{"formula": "AuCuYSi₂", "sg": "I-4m2", "xc": "r2SCAN", "unscreened Drude ħω_p [eV]": 4.67, "lowest bare plasma energy over all polarisations [eV]": 4.35, "energy of the lowest plasmon mode [eV]": 16.18, "interband absorption onset energy [eV]": 0.49, "solar energy absorption of an opaque layer [%]": 46, "VLT (10 nm film) [%]": 30}
{"formula": "FeBaRb₂O₄", "sg": "I-4", "xc": "r²SCAN+U", "me* (DOS) [m_0]": 6.3, "effective density of states in the conduction band at 300 K [per cm³]": 4e+20, "spacing of the two lowest conduction bands in the spin channel of the CBM [eV]": 0.88, "hole eff. mass [m_0]": 13, "m*_DOS,h [m_0]": 13, "effective density of states for holes at T = 300 K [per cm³]": 1.2e+21}
{"formula": "ZrSc₅Sb₆", "sg": "C2/m", "xc": "r²SCAN+rVV10", "volume [Å³ per atom]": 25.0}
{"formula": "SnPt₆Pd₁₂", "sg": "R-3", "xc": "r2SCAN", "density of states at the Fermi level [per eV per atom]": 1.40}
{"formula": "Zn₄Au₃Cu₄", "sg": "Immm", "xc": "r2SCAN", "density of states at the Fermi level [per eV per atom]": 0.25}
{"formula": "CH₃CsN₂O", "sg": "P2₁2₁2₁", "xc": "r²SCAN+rVV10", "single-crystal elastic constant C11 [GPa]": 36.3, "single-crystal elastic constant C12 [GPa]": 19.4, "single-crystal elastic constant C13 [GPa]": 19.4, "single-crystal elastic constant C22 [GPa]": 40.9, "single-crystal elastic constant C23 [GPa]": 21.8, "single-crystal elastic constant C33 [GPa]": 24.2}
{"formula": "Ga₂Se₃", "sg": "I4₁md", "observed": "Ga2Se3 (Cc): bulk modulus 51 GPa (powder, high-pressure X-ray diffraction)", "xc": "r²SCAN+rVV10", "B [GPa]": 28.4}
{"formula": "AgGdTe₂", "sg": "P-42₁m", "xc": "HSE06", "computed smallest direct band-gap energy Eg,dir [eV]": 1.50, "computed E_gap with SO coupling [eV]": 1.47}
{"formula": "Bi₂AgBa₃O₉", "sg": "P-3m1", "xc": "r2SCAN", "450 nm reflectance [%]": 24, "550 nm reflectance [%]": 23, "633 nm reflectance [%]": 24, "650 nm reflectance [%]": 24}
{"formula": "Ba2AlSbTe5", "sg": "Cmc21", "xc": "r²SCAN+rVV10 shifted to the HSE06 gap", "refractive index in the long-wavelength limit": 3.07, "electronic part of the relative permittivity (εel)": 9.45, "refractive index at 589 nm": 4.02, "Δn (long-wavelength limit)": 0.223, "birefringence at 589 nm": 0.699, "photon energy at which the direct absorption coefficient reaches 1 μm⁻¹ [eV]": 1.97}
{"formula": "KH₃PO₃F", "sg": "P2₁/c", "xc": "r2SCAN", "me* (DOS) [m_0]": 4.2, "effective density of states in the conduction band at 300 K [per cm³]": 2.2e+20, "E_CB2 − E_CB1 [eV]": 0.00, "hole eff. mass [m_0]": 18, "m*_DOS,h [m_0]": 12, "effective density of states for holes at T = 300 K [per cm³]": 1.1e+21}
{"formula": "SnPt₄Y₂Si₃", "sg": "P-4m2", "xc": "r2SCAN", "4d-projected local density of states at the Fermi level per eV per yttrium atom": 0.74, "5d-projected local density of states at the Fermi level per eV per platinum atom": 0.37, "5s-projected local density of states at the Fermi level per eV per tin atom": 0.091, "5p-projected local density of states at the Fermi level per eV per tin atom": 0.23, "3p-projected local density of states at the Fermi level per eV per silicon atom": 0.38}
{"formula": "TaAm₃O₆", "sg": "P2₁/c", "xc": "r2SCAN", "distance between the nearest tantalum and oxygen atoms [Å]": 2.00, "distance between the nearest americium and oxygen atoms [Å]": 2.37}
{"formula": "GaZnBaF₇", "sg": "P2₁/c", "xc": "r2SCAN", "electron effective mass [m_0]": 0.53}
{"formula": "InPd₃P", "sg": "P1", "xc": "r2SCAN", "single-crystal elastic constant C24 [GPa]": -1.5, "single-crystal elastic constant C25 [GPa]": 14.2, "single-crystal elastic constant C26 [GPa]": -4.2, "single-crystal elastic constant C34 [GPa]": 11.1, "single-crystal elastic constant C35 [GPa]": 3.6, "single-crystal elastic constant C36 [GPa]": 7.2}
{"formula": "CaSe₂O₆", "sg": "P2₁/c", "xc": "r2SCAN", "Vzz at the Ca nucleus [×10²¹ V/m²]": 2.64, "EFG asymmetry (Ca)": 0.48, "Ca NQCC (absolute value) [MHz]": 2.61, "highest NQR transition frequency for Ca [MHz]": 0.545}